Compound & Space group & experiment & Method & Remark & Result \\
\hline
AgFeCl5 & P21/m & - & r2SCAN+rVV10 & the magnetic order is undecided & highest magnetic moment on any atom 3.71 Bohr magnetons; saturation magnetic polarisation Js 0.24 T; magnetic energy difference ΔE = E_other − EFM (lowest-energy other order) 1 meV per magnetic atom \\
EuAuP & P63/mmc & - & DFT-r2SCAN & - & highest magnetic moment on any atom 6.84 Bohr magnetons; saturation magnetic polarisation Js 1.24 T; magnitude of the spin polarization at the Fermi level 88 %; magnetic energy difference ΔE = E_other − EFM (lowest-energy other order) 21 meV per magnetic atom \\
SrCrF4 & P4/mmm & - & r2SCAN+U & - & highest magnetic moment on any atom 2.98 Bohr magnetons; saturation magnetic polarisation Js 0.00 T; magnetic energy difference ΔE = E_other − EFM (lowest-energy other order) -27 meV per magnetic atom \\
La2FeRhO6 & P21/c & - & DFT-PBE & - & highest magnetic moment on any atom 3.52 Bohr magnetons; saturation magnetic polarisation Js 0.00 T; magnetic energy difference ΔE = E_other − EFM (lowest-energy other order) -60 meV per magnetic atom \\
Gd4Pt3Sb2 & Amm2 & - & DFT-PBE & - & highest magnetic moment on any atom 6.95 Bohr magnetons; saturation magnetic polarisation Js 0.75 T; magnitude of the spin polarization at the Fermi level 8 %; magnetic energy difference ΔE = E_other − EFM (lowest-energy other order) -131 meV per magnetic atom \\
LiCrTcO4 & Cmc21 & - & DFT-HSE06 & - & highest magnetic moment on any atom 2.50 Bohr magnetons; saturation magnetic polarisation Js 0.00 T \\
Mn15V2O20 & P-4 & - & r2SCAN+U & - & highest magnetic moment on any atom 4.01 Bohr magnetons \\
NaNi3AlO5 & P2/m & - & DFT-r2SCAN & - & highest magnetic moment on any atom 1.61 Bohr magnetons; saturation magnetic polarisation Js 0.00 T; magnetic energy difference ΔE = E_other − EFM (lowest-energy other order) -112 meV per magnetic atom \\
Gd(SeO3)Cl & Pnma & - & DFT-r2SCAN & the magnetic order is undecided & highest magnetic moment on any atom 6.85 Bohr magnetons; saturation magnetic polarisation Js 0.00 T; magnetic energy difference ΔE = E_other − EFM (lowest-energy other order) 0.0 meV per magnetic atom \\
KTiF3 & C2/m & - & r2SCAN+U & - & highest magnetic moment on any atom 1.40 Bohr magnetons; saturation magnetic polarisation Js 0.00 T; magnetic energy difference ΔE = E_other − EFM (lowest-energy other order) -6 meV per magnetic atom \\
TmMnGe & Pnma & - & DFT-r2SCAN & 4f moments left out & highest magnetic moment on any atom 3.80 Bohr magnetons; saturation magnetic polarisation Js 0.00 T; magnitude of the spin polarization at the Fermi level 0.0 %; magnetic energy difference ΔE = E_other − EFM (lowest-energy other order) -78 meV per magnetic atom \\
FeS (iron(II) sulfide) & P42/mnm & FeS (hexagonal): ordered moment = 4 μB (for Fe, neutron diffraction) & DFT-r2SCAN & - & highest magnetic moment on any atom 3.08 Bohr magnetons; saturation magnetic polarisation Js 0.00 T; magnitude of the spin polarization at the Fermi level 0.0 %; magnetic energy difference ΔE = E_other − EFM (lowest-energy other order) -196 meV per magnetic atom \\
Ca3Fe2Ir2O12 & P1 & - & r2SCAN+rVV10 & - & highest magnetic moment on any atom 3.65 Bohr magnetons; saturation magnetic polarisation Js 0.21 T; magnetic energy difference ΔE = E_other − EFM (lowest-energy other order) 15 meV per magnetic atom \\
Zr3Cr4Ge4 & I4/mmm & - & DFT-r2SCAN & - & highest magnetic moment on any atom 2.92 Bohr magnetons; saturation magnetic polarisation Js 0.00 T; magnitude of the spin polarization at the Fermi level 0.0 %; magnetic energy difference ΔE = E_other − EFM (lowest-energy other order) -339.4 meV per magnetic atom \\
NiBr2 (nickel bromide) & R-3m & ordered moment = 2 μB (for Ni) & r2SCAN+rVV10 & - & highest magnetic moment on any atom 1.53 Bohr magnetons; saturation magnetic polarisation Js 0.00 T; magnetic energy difference ΔE = E_other − EFM (lowest-energy other order) -5 meV per magnetic atom \\
Pb2Fe5O9 & C2/m & - & r2SCAN+U & - & highest magnetic moment on any atom 3.93 Bohr magnetons; saturation magnetic polarisation Js 0.00 T; magnetic energy difference ΔE = E_other − EFM (lowest-energy other order) -157.4 meV per magnetic atom \\